{"compound": "rhombohedral MgZnO₂", "space_group": "R3̄m", "method": "PBE0@PBE", "computed bandgap energy [eV]": 4.88, "experiment": "Mg0.5Zn0.5O (alloy): band gap = 4.5 eV (film, metastable solid solution)"}
{"compound": "V2Se3Te", "system": "sheet, -1.2% biaxial strain in its plane", "method": "MACE-MPA-0 (machine-learned potential)", "E_strain [meV/atom]": 2.565, "mean normal membrane stress (tension positive) [N/m]": -1.056}
{"compound": "tetragonal Sr₂HfMnO₆", "space_group": "P4/mmm", "system": "under 15 GPa pressure", "method": "GGA-PBEsol", "remark": "not the ground state", "volume strain εV [%]": -7.004}
{"compound": "Fe9PtPd2", "space_group": "Cmmm", "system": "+5.4% shear strain between [100] and [010]", "method": "PET-OMat-S (machine-learned potential)", "E_strain [meV/atom]": 1.110, "shear stress component [GPa]": 0.671}
{"compound": "tetragonal silica", "space_group": "I4/mmm", "system": "under 12 GPa pressure", "method": "non-SCC DFTB (tight binding)", "atomic volume [Å3/atom]": 15.5, "experiment": "SiO2 (P3221) at ambient pressure: volume = 12.56 Å³/atom (diffraction)"}
{"compound": "Ca5OS4", "space_group": "I4/mmm", "method": "MACE-MPA-0 (machine-learned potential)", "stiffness matrix element C44 [GPa]": 32.89}
{"compound": "tetragonal MgHgZn₂Te₄", "space_group": "P4̄m2", "system": "[100] axis strained uniaxially by -2.25%", "method": "r²SCAN", "atomic volume [Å3/atom]": 31.2}
{"compound": "orthorhombic SiGe", "space_group": "Imm2", "method": "PBE0", "computed bandgap energy [eV]": 1.77, "experiment": "Si0.5Ge0.5 (alloy, amorphous): optical gap = 1.45 eV (film, hydrogenated a-Si,Ge:H, about 50 at.% Ge, glow discharge, Tauc plot)"}
{"compound": "orthorhombic InGaAsSb", "space_group": "Pmm2", "method": "PBEsol+D3(BJ)", "atomic volume [Å3/atom]": 27.5}
{"compound": "K4CuCrS4", "space_group": "I222", "method": "LDA", "total magnetic moment per atom [μB/atom]": 0.30}
{"compound": "tetragonal Ba122", "system": "+3% (001) biaxial strain, out-of-plane dimension fixed", "method": "GGA-PBE", "DOS near EF (about ±0.2 eV) [states/eV per atom]": 0.564}
{"compound": "orthorhombic Ge₂SiC", "space_group": "Pmm2", "method": "r²SCAN", "atomic volume [Å3/atom]": 15.9}